Calculated properties

HISS gives orthorhombic ordered BeZnS0.5Te1.5 (space group Pmm2) a computed direct band gap of 2.628 eV, a reciprocal of the direction-averaged inverse hole effective mass of 0.318 m0, a GH of 36.39 GPa, a Hill-averaged Young's modulus of 91.65 GPa, a Poisson's ratio (Voigt–Reuss–Hill average) of 0.259 and a longitudinal wave velocity of the polycrystalline aggregate of 4.692 km/s. rVV10 gives rhombohedral MoS2 (+2.4% shear strain between [1-100] and [0001]) a computed direct band gap of 1.610 eV. HSE06 predicts that MgGa2GeN4 (space group I-42m) (-0.5% uniaxial strain along [001]) has a computed direct band gap of 3.438 eV, a strain-induced change in total energy of 0.120 meV per atom and a uniaxial normal stress (compression negative) of -0.663 GPa. DD-RSH-CAM predicts that trigonal AlGa2N3 (space group P3m1) has a computed direct band gap of 4.145 eV. When AlGa2N3 (alloy, P63mc) is measured, the band gap is 4.09 eV (film, photoluminescence peak). HLE17 gives hexagonal BaMgOPo (space group P6_3mc) (+3% biaxial strain in the (0001) plane) a computed direct band gap of 2.766 eV. r2SCANh gives α-CuInSe2 (at 1 GPa) a computed direct band gap of 0.673 eV. As measured, CuInSe2 (chalcopyrite, I-42d) at ambient pressure has a band gap of 1.04 eV (300 K). r2SCANh gives Zn3SSeTe (space group Cm) (+2.25% shear strain between [001] and [010]) a computed direct band gap of 2.196 eV. r2SCAN+D3(BJ) predicts that trigonal Pt2S3Se3Ti (space group P3m1) has a computed direct band gap of 0.415 eV. DD-RSH-CAM predicts that rhombohedral CdMgO6TeZn (space group R3) has a computed direct band gap of 5.163 eV. HSE06 predicts that rhombohedral ordered In0.4Al0.6P0.8Sb0.2 (space group R3m) (+2% biaxial strain in the (11-20) plane, other dimensions held) has a computed direct band gap of 0.957 eV, a strain-induced change in total energy of 10.27 meV per atom and an average of the two in-plane principal stresses (tension taken as positive) of 3.263 GPa. HSE06 gives tetragonal ordered In0.5Ga0.25Al0.25As (space group I-4) (on the lattice of In2GaAlP4) a computed direct band gap of 1.949 eV. TPSS gives cubic LiPtScSn (space group F-43m) (+3% biaxial strain in the (001) plane) a computed direct band gap of 1.225 eV. HSE06 gives tetragonal HfO4Pb (space group P-42_1m) a computed direct band gap of 2.441 eV. HSE06 gives InAl3Ga2N6 (space group Cm) (+1.5% biaxial strain in the (001) plane) a computed direct band gap of 3.498 eV. HSEsol predicts that trigonal Br6K2Th (space group P-31m) (+2% uniaxial strain along [11-20]) has a computed direct band gap of 5.636 eV. HSE12s predicts that 4H-SZn (space group P6_3mc) (at 2.5 GPa) has a computed direct band gap of 3.749 eV. Experiment gives SZn (4H, P63mc) at ambient pressure a band gap of 3.85 eV. HSE06 predicts that BaLa2O4 (space group Cmcm) has a computed direct band gap of 4.096 eV. HSE06 predicts that trigonal S2Se3TeZn6 (space group P3m1) has a computed direct band gap of 1.325 eV. B3PW91 gives trigonal Al2As3B (space group P3m1) (+2% biaxial strain in the (0001) plane) a computed direct band gap of 1.443 eV. rev-vdW-DF2 gives rhombohedral AlSSi (space group R-3m) a computed direct band gap of 1.338 eV. QSGW gives orthorhombic Ge4SiSn (space group Imm2) (at 4.5 GPa) a computed direct band gap of 0.865 eV. PBEsol predicts that theta-Al2O3 (+0.8% uniaxial strain along [100]) has a computed direct band gap of 4.790 eV. As measured, unstrained Al2O3 (R-3c) has a band gap of 8.8 eV. PBEsol predicts that Y3Sc2GaN6 (space group P3m1) has a computed direct band gap of 0.848 eV. optB88-vdW gives cubic BiF6Y (space group Fm-3m) a computed direct band gap of 5.451 eV. HSE06 gives orthorhombic Ag3S2Te2V (space group Cmm2) a computed direct band gap of 1.541 eV. TASK gives triclinic Ag2GeHgS2SeTe (space group P1) a computed direct band gap of 0.673 eV. DD-r2SCANH+SOC gives rhombohedral Br6In2Pb (space group R3) a computed direct band gap of 3.757 eV. HSE06 predicts that cubic AuCa2Sb (space group Fm-3m) (on the lattice of Sr2AuSb) has a computed direct band gap of 0.255 eV. rMGGAC gives cubic Ir2Se4Zn (space group Fd-3m) a computed direct band gap of 1.623 eV. AM05 predicts that tetragonal ordered Mg0.2Cd0.8Te (space group I-4m2) (-3% biaxial strain in the (001) plane) has a computed direct band gap of 1.013 eV. DD-RSH-CAM gives monoclinic BiIS (space group P2_1/m) a computed direct band gap of 2.726 eV. As measured, BiIS (Pnma) has a smallest direct gap of 1.63 eV (room-temperature photoluminescence peak). DD-r2SCANH gives Sn7GeAs8Se8 (space group P2) (at 2 GPa) a computed direct band gap of 1.908 eV.